First-principles data

ordered In0.625Al0.375P (No. 160); PBEsol; bulk modulus: 73 GPa
CaN2Zr (No. 166), under an applied pressure of 4 GPa; r²SCAN; volume: 13.0 Å³/atom
GeIn (No. 123); WC (remark: doubtful: it includes the strain energy of another functional's geometry); formation energy: 0.18 eV/atom
AgC2K (No. 123), -2.25% (110) biaxial strain; HSE06; strain normal to the (110) plane: 0.643 %
BeBrI3Na2 (No. 8), fixed BeAg2I3Br cell; PBEsol; mean distance to the nearest neighbour: 2.407 Å; mean distance from the Na site to its 4 nearest neighbours: 2.902 Å
ordered Ge0.5Si0.5C (No. 187), under an applied pressure of 4.5 GPa; r2SCAN+D3(BJ); volume: 13.4 Å³/atom
BiSbSe3 (No. 160), under an applied pressure of 3 GPa; rVV10; volume: 27.3 Å³/atom
Be2SnGeAs4 (I-4); PET-OMat-S (machine-learned potential); bulk modulus: 63 GPa
Ge2Ni (No. 58), fixed PtGe2 cell; WC; density of states within about 0.2 eV of the Fermi level: 0.512 states/eV per atom
LaZnGa2Al4 (P4/mmm); PET-MAD-S 1.6 (machine-learned potential) (remark: without LO-TO splitting); highest zone-center phonon frequency: 342 cm-1
CoO3V (No. 63); MVS; net magnetic moment: 0.80 μB/atom
CGe5Si2 (No. 156), +1.5% [11-20] uniaxial strain; r²SCAN; mean transverse strain: -0.306 %
CdPb3Se4 (No. 12), -2.25% (010) biaxial strain, out-of-plane dimension fixed; PBEsol (remark: without LO-TO splitting); highest zone-center phonon frequency: 159 cm-1
Cd2O4Pb (No. 12); PBEsol; volume: 14.3 Å³/atom
Cu8PdPt (No. 83); MACE-MPA-0 (machine-learned potential); elastic constant C44: 77.66 GPa; Poisson's ratio (Hill average): 0.350; longitudinal speed of sound in a polycrystal: 4.486 km/s; transverse speed of sound in a polycrystal: 2.154 km/s; elastic Debye temperature: 308.4 K
CuRhO2 (P63/mmc); r²SCAN; volume: 11.8 Å³/atom; vs experimental value: CuRhO2 (R-3m): volume = 11.71 Å³/atom (diffraction)
Ag2Cl6PbSr (No. 148), -1.5% [1-100] uniaxial strain; HSE06; lattice constant c: 20.43 Å; density: 4.008 g/cm³; mean distance to the nearest neighbour: 2.718 Å; shortest distance from Cl to its first shell of neighbours: 2.667 Å; longest distance from Cl to its first shell of neighbours: 3.044 Å; mean transverse strain: 0.576 %
Ca2IrAgC (P4/mmm); r²SCAN; formation energy: -0.37 eV/atom
BeGeSb2 (No. 122); PET-OMat-S (machine-learned potential); formation energy: 0.04 eV/atom
GeSn6C (P3m1), +1.2% biaxial strain in the (0001) plane; r²SCAN; strain normal to the (0001) plane: -0.576 %
AsF6K2Tl (No. 146); MS-PBEl; volume: 20.4 Å³/atom
Sc2Se3 (No. 167); PBEsol; bulk modulus: 71 GPa
AsCsGaH (No. 156); r²SCAN; formation energy: -0.47 eV/atom
β-Sn, -3.6% [100] uniaxial strain; PBEsol; density of states within about 0.2 eV of the Fermi level: 0.468 states/eV per atom; mean Fermi velocity: 12.97 10⁵ m/s; Drude plasma energy (mean over directions): 9.408 eV; resistivity times mean free path, ρλ (mean over directions): 7.984 10⁻¹⁶ Ω m²; uniaxial stress, positive in tension: -0.458 GPa
AsBa4ITe2 (No. 139), fixed Ba4SbTe2I cell; PBEsol (remark: without LO-TO splitting); highest zone-center phonon frequency: 145 cm-1
NbSi3CGe3 (Amm2); LDA; computed band gap: 0.00 eV
Al3NP2 (No. 186), under an applied pressure of 7.5 GPa; HSE06; volume: 15.8 Å³/atom
Cs2KRbS2 (P-4m2); r2SCAN+rVV10; volume: 40.2 Å³/atom
Cu2LiS4Sb (No. 121); PBEsol; lowest optical phonon at the zone centre (negative if imaginary): 69.64 cm⁻¹
PtSe2Te2Zr (No. 156), +0.75% [11-20] uniaxial strain; rVV10 (remark: without LO-TO splitting); highest zone-center phonon frequency: 222 cm-1
O2Si (No. 72); r2SCAN-L; computed band gap: 6.08 eV; vs experimental value: O2Si (hexagonal, P3121): band gap = 8.9 eV (direct)
Ru6SiZn (No. 123), fixed Fe6ZnSi cell; PET-OMat-S (machine-learned potential) (remark: doubtful: it relaxed to a cell whose proportions differ from the given one's by over 8%); lowest optical phonon at the zone centre (negative if imaginary): -67.33 cm⁻¹